First-principles data

Ti4FeAu [P4/mmm] by SevenNet-0 (machine-learned potential) => bulk modulus B0 144 GPa
B2 CuTi by DFT-r2SCAN => net magnetization 0.47 μB per atom
Ba6FeCoC8 (barium iron cobalt carbide) [P-1] by DFT-r2SCAN => formation energy from the elements -0.08 eV/atom
Hf4NbCrN6 (hafnium niobium chromium nitride) [Amm2] by DFT-r2SCAN (remark: doubtful: two programs disagree under PBEsol) => spin polarization near EF 11.62 %, max. atomic spin moment ms 2.855 μ_B
Sn4CdS4Te [I4/m] by DFT-r2SCAN => mass density 5.372 g/cc, average distance from each atom to its closest neighbor 2.649 Å, unit-cell edge length a 9.424 Å, unit cell dimension c 5.869 Å, ⟨dNN⟩ (Sn site, 6-fold coordination) 3.013 Å
BaPt3Cu2 [P6/mmm], +1.2% uniaxial strain along [0001] by DFT (LDA) => average volume per atom 17.2 Å³/atom
orthorhombic ZnSnN2 [Pna21] by r2SCAN+D3(BJ) => mass density 6.585 g/cc, average distance from each atom to its closest neighbor 2.044 Å, unit-cell edge length a 5.835 Å, lattice parameter b 6.715 Å, unit cell dimension c 5.461 Å, minimum distance from Sn to any other atom 2.055 Å [expt.: ZnSnN2 (Pna21): a = 5.954 Å (film, synchrotron XRD, on the paper's own axes)]
Zr-Fe-Ir compound Zr2FeIr [P4/mmm] by DFT-PBEsol => frequency of the lowest Γ-point optical mode (negative values denote imaginary frequencies) 125.0 cm-1
Nb-Mo compound Nb3Mo13 [Amm2], 20 GPa by HISS => calculated band gap 0.00 eV
BaSn2Te3 (barium tin telluride) [P-3m1], P3m1 configuration, 17% heteroatomic pairs by r2SCAN0 (remark: doubtful: it includes the strain energy of another functional's geometry) => energy relative to the P-3m1 ordering with 33% unlike pairs -12.42 meV/atom
Mn-Pd-Pt-Ni compound MnPdPtNi [Pmmm], constrained to the MnCoPtNi lattice by AM05 => net magnetization 1.03 μB per atom
Te2O2SeS [Pm], +2% equibiaxial strain in (001) by HSE06+D3 => average volume per atom 20.7 Å³/atom
Co-Pd-Ni compound CoPdNi5 [Imm2] by DFT-r2SCAN => near-Fermi-level density of states (DOS, window half-width ≈ 0.2 eV) 1.071 states/eV per atom, spin polarization near EF -74.83 %, max. atomic spin moment ms 2.024 μ_B
HfVPtS6 (hafnium vanadium platinum sulfide) [Cm] by HISS => calculated band gap 1.40 eV
ZnIn2GeO6 [R3] by MACE-MPA-0+D3(BJ) (machine-learned potential) (remark: without LO-TO splitting) => highest optical phonon frequency at Γ 618 cm-1
SrWF6 [R-3m] by DFT-r2SCAN => frequency of the lowest Γ-point optical mode (negative values denote imaginary frequencies) -63.92 cm-1